First-principles data

r²SCAN predicts that Ba2ScGaO5 (Imma) has an incompressibility of 115 GPa. r²SCAN predicts that CdLi$_2$GeS$_4$ (#121) has a density ρ of 3.21 g/cm3, a ΔE vs. competing phases of 8 meV atom⁻¹ and a cohesive energy of 3.49 eV/atom. r²SCAN predicts that delafossite copper scandium oxide (#166) has a mean atomic volume of 12.7 A^3/atom. In the lab, it shows a volume of 12.75 Å³/atom (diffraction). r²SCAN gives the ZnSb$_2$(110) surface (#33) a surface energy γ of 0.42 J/m².